{"compound": "Gd3Ru2IrGa8", "space_group": "Immm", "method": "PBE+U", "volume [Å³/atom]": 18.7}
{"compound": "TiNbGe2", "space_group": "Amm2", "system": "+0.75% biaxial strain in the (100) plane", "method": "DFT (PBEsol)", "volume [Å³/atom]": 16.3}
{"compound": "GaAlB2N4", "space_group": "P3m1", "method": "rev-vdW-DF2", "E_form [eV/atom]": -0.40}
{"compound": "tetragonal WMoO₆", "space_group": "P4cc", "system": "under biaxial strain of -0.75% in the (001) plane", "method": "r2SCAN meta-GGA", "E(ε) − E(0) [meV atom⁻¹]": 1.125, "average in-plane stress (σxx + σyy)/2 (tensile > 0) [GPa]": -1.444}
{"compound": "trigonal YSc₂N₃", "space_group": "P3̄m1", "system": "+1% [0001] uniaxial strain", "method": "DFT (PBE)", "E(ε) − E(0) [meV atom⁻¹]": 1.273, "axial stress under uniaxial loading (tensile positive) [GPa]": 3.425}
{"compound": "CsCaHfNbO6", "space_group": "F-43m", "method": "DFT (PBEsol)", "volume [Å³/atom]": 13.6}
{"compound": "tetragonal Hg₂Cd₂O₃Te", "space_group": "P4/mmm", "method": "DFT (PBEsol)", "remark": "doubtful", "unit cell dimension c [Å]": 9.836}
{"compound": "PdAgCu2", "space_group": "P4/mmm", "system": "-1.5% biaxial strain in the (001) plane", "method": "DFT (PBEsol)", "calculated Eg [eV]": 0.00}
{"compound": "γ-cuprous iodide", "space_group": "F4̄3m", "method": "PW91", "GH [GPa]": 14.95, "Hill-averaged Young's modulus [GPa]": 39.84, "single-crystal elastic constant C11 [GPa]": 51.17, "single-crystal elastic constant C12 [GPa]": 33.76, "single-crystal elastic constant C44 [GPa]": 21.48, "expt.": "C11 45.1 GPa (sphalerite), C12 30.7 GPa (sphalerite), C44 18.2 GPa (sphalerite)"}
{"compound": "MnAl", "space_group": "Pm-3m", "system": "on the lattice of MnFe", "method": "PET-OMat-S (machine-learned potential)", "GH [GPa]": 72.22, "Hill-averaged Young's modulus [GPa]": 198.2, "single-crystal elastic constant C11 [GPa]": 276.9, "single-crystal elastic constant C12 [GPa]": 250.2, "single-crystal elastic constant C44 [GPa]": 181.6, "polycrystalline Poisson's ratio ν (Hill average)": 0.372}
{"compound": "trigonal Zr₂SSe₂Te", "space_group": "P3m1", "system": "-1% [11̄00] uniaxial strain", "method": "PBE+D3(BJ)", "mean ε_trans [%]": 0.369}
{"compound": "CaZrPd2Pb", "space_group": "Cmmm", "method": "PET-OMAD-S (machine-learned potential)", "remark": "without LO-TO splitting", "highest phonon wavenumber at q = 0 (without LO–TO splitting) [1/cm]": 218}
{"compound": "rhombohedral scandium(III) oxide", "space_group": "R3̄c", "method": "HSE06 hybrid DFT", "calculated direct gap Eg,dir [eV]": 6.217, "expt.": "Sc2O3 (Ia-3): band gap 6.3 eV"}
{"compound": "C54-titanium disilicide", "system": "under biaxial strain of +2.25% in the (001) plane", "method": "DFT (PBE)", "volume [Å³/atom]": 14.7, "expt.": "unstrained TiSi2 (Fddd): volume 14.14 Å³/atom (diffraction)"}
{"compound": "matlockite-type BaFCl", "space_group": "P4/nmm", "system": "at 0.5 GPa", "method": "r2SCAN meta-GGA", "electron effective mass m* [m0]": 0.55}
{"compound": "monoclinic In₂GeSiO₇", "space_group": "Cm", "system": "-2% [010] uniaxial strain", "method": "DFT (PBEsol)", "calculated direct gap Eg,dir [eV]": 2.513}
{"compound": "Zn3SiSe", "space_group": "P3m1", "method": "MACE-MPA-0 (machine-learned potential)", "single-crystal elastic constant C11 [GPa]": 82.11, "single-crystal elastic constant C12 [GPa]": 43.99, "single-crystal elastic constant C13 [GPa]": 2.52, "single-crystal elastic constant C33 [GPa]": 16.97, "single-crystal elastic constant C44 [GPa]": -6.24}
{"compound": "niccolite (nickel monoarsenide)", "system": "under biaxial strain of +1% in the (101̄0) plane", "method": "DFT (PBE)", "volume [Å³/atom]": 14.8, "expt.": "unstrained NiAs (P63/mmc): volume 14.07 Å³/atom (diffraction)"}
{"compound": "tetragonal AlInGaN₃", "space_group": "I4mm", "method": "DFT (PBE)", "mass density [g/cm^3]": 6.259, "average nearest-neighbor distance ⟨dNN⟩ [Å]": 2.016, "a-axis lattice constant [Å]": 2.962, "unit cell dimension c [Å]": 15.33, "mean bond length between the Al site and its 6 nearest neighbours [Å]": 2.214}
{"compound": "tetragonal MoSiC₂", "space_group": "P4̄m2", "method": "DFT (PBE)", "E_form [eV/atom]": 0.39}
{"compound": "tetragonal Sc₂TaNbO₈", "space_group": "I4̄", "method": "r2SCAN+D3(BJ)-ATM", "calculated Eg [eV]": 3.88}
{"compound": "Pb2HfNbO6", "space_group": "P4/mmm", "method": "MACE-MPA-0 (machine-learned potential)", "volume [Å³/atom]": 14.1}
{"compound": "tetragonal Cd₂SeTe", "space_group": "P4̄m2", "method": "SevenNet-l3i5 (machine-learned potential)", "volume [Å³/atom]": 33.1}
{"compound": "orthorhombic NbCoNi₂Al₂", "space_group": "Amm2", "method": "DFT (PBEsol)", "density of states within about 0.2 eV of the Fermi energy [states/eV per atom]": 0.571}
{"compound": "MgNiTi2O6", "space_group": "R3", "method": "vdW-DF-C09", "largest atomic spin magnetic moment [μB]": 1.500}
{"compound": "cubic CaTaO₃", "space_group": "Pm3̄m", "system": "+0.75% [110] uniaxial strain", "method": "DFT (PBEsol)", "density of states within about 0.2 eV of the Fermi energy [states/eV per atom]": 0.226, "E(ε) − E(0) [meV atom⁻¹]": 0.180, "axial stress under uniaxial loading (tensile positive) [GPa]": 0.640}
{"compound": "zircon (ZrSiO₄)", "system": "ε_biax = +1.5% in the (001) plane, all other strains zero", "method": "HSE06@PBE", "calculated Eg [eV]": 6.72, "expt.": "unstrained ZrSiO4 (I41/amd): band gap 7.1 eV (estimate from synchrotron-excited luminescence spectra)"}
{"compound": "hexagonal TaNbC₂", "space_group": "P6̄", "method": "DFT (PBEsol)", "volume [Å³/atom]": 11.9}
{"compound": "α-tin(II) selenide", "system": "ε_biax = +2.4% in the (100) plane, all other strains zero", "method": "DFT (PBEsol)", "electron effective mass m* [m0]": 0.18}
{"compound": "Ca2NH", "space_group": "P-6m2", "system": "at 6 GPa", "method": "LAK", "electron effective mass m* [m0]": 3.26}
{"compound": "monoclinic MgHfSi₂O₇", "space_group": "C2", "system": "under biaxial strain of -1.2% in the (010) plane", "method": "PET-MAD-S 1.6 (machine-learned potential)", "volume [Å³/atom]": 11.3}
{"compound": "Sr2RuNbO6", "space_group": "P4/mmm", "system": "-1% uniaxial strain along [110]", "method": "PW91", "remark": "doubtful", "electron spin polarization in an energy window around EF [%]": -46.27}